First-principles data

Q: What does r²SCAN+SOC give for the (100) surface of TaTi2Si3 (space group P2/m) (11.2 Å film)?
A: The work function Φ is 3.45 eV.

Task: estimate the WC result for the (100) surface plane of FeCo$_{5}$Ni$_{2}$ (space group I4/mmm, tetragonal) (slab thickness = 8.7 Å).
Answer: work function Φ 4.32 eV

Q: What does DFT-PBEsol give for the (110) surface plane of Ag$_{4}$Cu (space group Pmmm, orthorhombic) (slab thickness = 6.8 Å)?
A: The work function Φ is 4.65 eV.

Q: What does DFT-HSE06 give for the (010) surface plane of ZrNb$_{2}$C$_{3}$ (space group Immm, orthorhombic) (slab thickness = 9.0 Å)?
A: The work function Φ is 3.35 eV.

Task: estimate the HISS result for the (110) surface of Co3PdNi2 (space group P4/mmm) (5.3 Å film) (remark: doubtful: the cells may be in different spin or electronic states, so their differences needn't come from the stated change).
Answer: work function Φ 4.14 eV

Task: estimate the HISS result for the (11-20) surface plane of VTi$_{3}$C$_{3}$N (space group R3m, rhombohedral) (slab thickness = 7.5 Å).
Answer: work function Φ 3.86 eV

Task: estimate the DFT-PBEsol result for the (101) surface of Co2PtNi2Al5 (space group P4/mmm) (8.3 Å film).
Answer: work function Φ 4.24 eV

Task: estimate the mBEEF result for the (001) surface plane of Sc$_{4}$FeBi (space group C2/c, monoclinic) (slab thickness = 10.3 Å).
Answer: work function Φ 3.32 eV

Task: estimate the DFT-r2SCAN result for a (11-20) film of BaRhTeO$_{6}$ (approximately 8 Å thick, indexed in the ordered unit cell, with S on the outermost O sites).
Answer: work function Φ 5.70 eV

Task: estimate the r²SCAN+SOC result for the (11-20) surface plane of BaGeAs (space group P-6m2, hexagonal) (slab thickness = 9.2 Å).
Answer: work function Φ 3.13 eV

Q: What does SOGGA give for the (100) surface plane of PdAgF$_{4}$ (space group C2/m, monoclinic) (slab thickness = 14.3 Å)?
A: The work function Φ is 6.33 eV.

Q: What does optB88-vdW give for a substitutional P impurity at the Se site in a sheet of ordered NiSe$_{0.5}$S$_{1.5}$ (substituted fraction x = 1/6) (remark: doubtful)?
A: The work function Φ is 5.49 eV.

Q: What does vdW-DF3-opt1 give for the (0001) surface of D024 TiPt3 (space group P63/mmc) (4.5 Å film)?
A: The work function Φ is 5.64 eV.
In experiments on TiPt3 (Pm-3m), the work function is 5.02 eV (single crystal, (111) face, ultraviolet photoelectron spectroscopy).

Q: What does HISS+SOC give for the (100) surface plane of Nb$_{2}$Au (space group P4/nmm, tetragonal) (slab thickness = 10.1 Å)?
A: The work function Φ is 3.75 eV.

Q: What does HISS+SOC give for a (10-10) film of MgLaPd2Ge2 (about 8 Å thick (on the ordered crystal's own axes), with Ag for the outermost Pd)?
A: The work function Φ is 4.45 eV.

Q: What does DFT-PBEsol give for the (11-20) surface plane of Mn$_{2}$FeCo (space group R3m, rhombohedral) (slab thickness = 6.1 Å) (remark: doubtful)?
A: The work function Φ is 4.18 eV.

Q: What does DFT-HSE06 give for the (010) surface plane of ScTa$_{2}$Ru (space group Immm, orthorhombic) (slab thickness = 9.0 Å)?
A: The work function Φ is 4.49 eV.

Task: estimate the WC result for a (10-10) film of Ti$_{2}$NiAl$_{3}$ (approximately 9 Å thick, indexed in the ordered unit cell, with Cu on the outermost Al sites).
Answer: work function Φ 3.68 eV

Task: estimate the optB88-vdW result for the (11-20) surface of TiNbMo (space group P3m1) (6.7 Å film).
Answer: work function Φ 4.20 eV

Task: estimate the DFT-r2SCAN result for the (001) surface of HfZr2 (space group Cmcm) (10.1 Å film).
Answer: work function Φ 4.28 eV

Q: What does DFT-PBEsol give for the (100) surface of Mg5In (space group Amm2) (9.7 Å film)?
A: The work function Φ is 3.56 eV.

Q: What does BEEF-vdW give for the (100) surface of LaGaAl3 (space group I4mm) (8.5 Å film)?
A: The work function Φ is 4.00 eV.

Q: What does HSE03 give for the (010) surface plane of LaRu$_{2}$B$_{2}$ (space group Fddd, orthorhombic) (slab thickness = 6.8 Å)?
A: The work function Φ is 3.93 eV.

Task: estimate the DFT-PBEsol result for the (100) surface plane of Pt$_{6}$Ag$_{5}$ (space group C2/m, monoclinic) (slab thickness = 7.4 Å).
Answer: work function Φ 5.40 eV